Simulation summary

formula & symmetry & system & lab value & theory & remark & result \\
\hline
Ba₂O₆PbTi & Fm3̄m & - & - & GGA-PBEsol & doubtful & orientationally averaged effective hole mass (harmonic average) 1.167 m0 \\
BrNNa₄ & P6̄m2 & - & - & PBE0 & - & calculated minimum direct energy gap 0.640 eV \\
AgSeTe₂ & I4/mmm & -4.5% uniaxial deformation along [001] & - & r2SCAN meta-GGA & doubtful & mean density of states in a window of roughly ±0.2 eV centred on E_F 0.491 states/eV per atom; strain-induced change in total energy 11.91 meV/atom \\
S₃SeW₂ & Pmm2 & -1% uniaxial deformation along [001] & - & GFN1-xTB (tight binding) & - & volume 17.3 Å3/atom \\
Ge₃Si & P4̄m2 & - & - & HSE06 hybrid DFT & - & calculated minimum direct energy gap 1.251 eV \\
C₂InNb & P6₃mc & - & - & HSE06@PBE & - & calculated minimum direct energy gap 1.745 eV \\
AlSe & - & 2D sheet & - & HSE06@PBE & - & calculated minimum direct energy gap 3.320 eV \\
AlGa₃O₆ & Cm & +0.5% (100) biaxial strain & - & RPBE & - & orientationally averaged effective hole mass (harmonic average) 3.585 m0 \\
WC-type MoN & P6̄m2 & - & a = 2.87, c = 2.81 Å (Bh); MoN (hexagonal): density 9.2 g/cm³ (298 K) & GGA-PBE & - & mass per unit volume 8.997 g/cm3; average nearest-neighbour interatomic distance 2.184 angstrom; lattice parameter along the a axis 2.869 angstrom; cell length c 2.847 angstrom; mean distance d_avg of the 6 nearest atoms from the Mo site 2.184 angstrom \\
epsilon-FeSi & P213 & - & highest zone-centre phonon 454 cm⁻¹ (cubic B20, single crystal, 4 K, far-infrared reflectivity) & PET-MAD-S 1.6 (machine-learned potential) & without LO-TO splitting & highest phonon wavenumber at q = 0 (without LO–TO splitting) 468 1/cm \\
fcc Sn & - & - & - & DFT-LDA & - & mean density of states in a window of roughly ±0.2 eV centred on E_F 0.512 states/eV per atom; mean Fermi velocity ⟨v_F⟩ 15.53 10⁵ m/s \\
N₂SnTi₄Zn & P6̄m2 & biaxially strained by +1% in the (0001) plane, cell otherwise fixed & - & GGA-PBE & - & mean density of states in a window of roughly ±0.2 eV centred on E_F 0.574 states/eV per atom \\
BiFIn₂ & P4/nmm & - & - & PBE+D3 & doubtful: it includes the strain energy of another functional's geometry & E_f -0.80 eV atom⁻¹ \\
CoLa₂NiTe₆ & R3̄ & - & - & MACE-MPA-0 (machine-learned potential) & without LO-TO splitting & highest phonon wavenumber at q = 0 (without LO–TO splitting) 162 1/cm \\
Al₅As₃PSb & Cm & - & - & GGA-PBEsol & - & volume 23.5 Å3/atom \\
CdSeTe₅Zn₅ & P3m1 & - & - & GGA-PBEsol & - & bulk modulus K 49 GPa \\
Cd4S2SeTe & Pm & - & - & PET-OMAD-S (machine-learned potential) & - & volume 27.8 Å3/atom \\
MoSe₇TeW₃ & P3m1 & +1% uniaxial deformation along [11̄00] & - & rev-vdW-DF2 & - & lattice parameter along the a axis 3.355 angstrom; cell length c 26.40 angstrom; mass per unit volume 8.618 g/cm3; average nearest-neighbour interatomic distance 2.561 angstrom; shortest Se–neighbor distance in the first coordination shell 2.542 angstrom; first-shell Se bond distance (max.) 2.558 angstrom \\
Al₄NP₃ & P4̄3m & - & - & GFN1-xTB (tight binding) & - & frequency of the lowest Γ-point optical mode (negative values denote imaginary frequencies) 122.0 1/cm \\
Ga₃InN₆Sb₂ & P3m1 & - & - & PET-OMAD-S (machine-learned potential) & - & frequency of the lowest Γ-point optical mode (negative values denote imaginary frequencies) -28.37 1/cm \\
cubic CsF₃Mn & Pm3̄m & - & ordered moment 4.77 μB (for Mn, 10 K, neutron powder diffraction) & GGA-PBEsol & - & Voigt–Reuss–Hill shear modulus 31.75 GPa; Young's modulus (Voigt–Reuss–Hill average) 82.72 GPa; highest spin magnetic moment among all atomic sites 4.498 μB; ν_VRH 0.303; polycrystalline P-wave velocity 4.665 km s⁻¹; polycrystalline shear wave velocity 2.482 km s⁻¹ \\
Bi₂F₂NbSb & P6̄m2 & - & - & DFT-LDA & - & mean density of states in a window of roughly ±0.2 eV centred on E_F 0.438 states/eV per atom \\
In3Au5S4 & C2/m & - & - & GGA-PBE & - & mass per unit volume 7.759 g/cm3; average nearest-neighbour interatomic distance 2.494 angstrom; lattice parameter along the a axis 15.21 angstrom; cell parameter along the b axis 6.125 angstrom; cell length c 6.750 angstrom; lattice parameter β (conventional cell) 97.08 ° \\
AlAsB₃N₃ & Pmm2 & - & - & PBE+D3(BJ) & - & volume 13.2 Å3/atom \\